Computed values

Formula	Symmetry	System	Theory	Formation energy [eV atom⁻¹]	lab value
Cd4TeSe2S	I-42m	-	r2SCAN+rVV10	-0.68	-
Al2Nb3	P4/mbm	-	r2SCAN+rVV10	-0.32	-
In5Pt2Ba	Immm	-	r²SCAN	-0.67	-
yttrium barium copper oxide	Pmmm	-	PBEsol	-1.91	formation enthalpy -2660 kJ/mol (solution calorimetry)
chalcopyrite LiInTe2	I-42d	-	r²SCAN	-0.78	-
BaGe6N8	Imm2	non-spin-polarized	r²SCAN	-0.36	-
BiTmSr2O6	P2_1/c	-	r2SCANh	-2.70	-
natisite-type TiLi2GeO5	-	-	r2SCAN+U	-2.57	-
Al6Fe5	Immm	non-spin-polarized	r²SCAN	-0.02	-
Zr3S4	Cmmm	-	r²SCAN	-1.81	-
HgCuAgSiTe4	I-4	-	r²SCAN	-0.14	-
WSiO5	C2/c	-	HSE06	-2.39	-
NiTa2As	P2_1/m	-	PBEsol	-0.46	-
Zn2Cu6Ge	Cmcm	-	r²SCAN	-0.03	-
ErCsO2	P6_3/mmc	-	r²SCAN	-2.94	-
ordered In1.5Al0.5O3	Ia-3	-	HSE06	-1.94	-